Calculated properties

Ca2Ti3O8 in C2/m
functional: r2SCAN+rVV10
bulk modulus K: 144 GPa

KTl6In7S14 in R-3
functional: DFT-r2SCAN
bulk modulus K: 53 GPa

Ba6V4SeS15 in Cc
functional: DFT-r2SCAN
bulk modulus K: 23 GPa

FeCoB2 in Pmc2_1
functional: DFT-r2SCAN
bulk modulus K: 278 GPa

La2Mn2O7 in Fd-3m
functional: r2SCAN+U
bulk modulus K: 177 GPa

In7Ge2P7 in R3m
functional: r2SCAN+rVV10
bulk modulus K: 69 GPa

La3YSb4Te4 in Pm
functional: r2SCAN+rVV10
bulk modulus K: 59 GPa

ScNi2B2C in I4/mmm
functional: DFT-r2SCAN
bulk modulus K: 211 GPa

SiP in R3m
functional: r2SCAN+rVV10
bulk modulus K: 42 GPa

NaLa2AuO6 in P21/c
functional: DFT-r2SCAN
bulk modulus K: 112 GPa

LiTiO2 in I41/amd
functional: DFT-r2SCAN
bulk modulus K: 174 GPa

Pb4Hf3TiO12 in Pc
functional: DFT-r2SCAN
bulk modulus K: 100 GPa

CuAu2NbTe4 in P-42m
functional: DFT-r2SCAN
bulk modulus K: 32 GPa

LiMgPdSi in F-43m
functional: DFT-r2SCAN
bulk modulus K: 97 GPa

YAgSe2 in P3m1
functional: DFT-r2SCAN
bulk modulus K: 57 GPa

NaCuAl2Te4 in C2
functional: r2SCAN+rVV10
bulk modulus K: 40 GPa

LiLaGaNbN4 in P3_1
functional: DFT-r2SCAN
bulk modulus K: 103 GPa

Ca4Cu3NiV4O16(OH)4 in P-1
functional: DFT-r2SCAN
bulk modulus K: 93 GPa

MgTa3N4 in P-3m1
functional: DFT-r2SCAN
bulk modulus K: 292 GPa

SnB4S7 in Pmn2_1
functional: DFT-r2SCAN
bulk modulus K: 59 GPa

TiNb2Sb in P4_2/mmc
functional: r2SCAN+rVV10
bulk modulus K: 165 GPa

Mn3CoNi2 in P-3m1
functional: DFT-r2SCAN
bulk modulus K: 176 GPa

alpha-AlO(OH)
functional: DFT-r2SCAN
bulk modulus K: 155 GPa
experiment: bulk modulus = 145.3 GPa (ultrasonics by Haussühl)

BaTa2O6 in P4/mmm
functional: DFT-r2SCAN
bulk modulus K: 213 GPa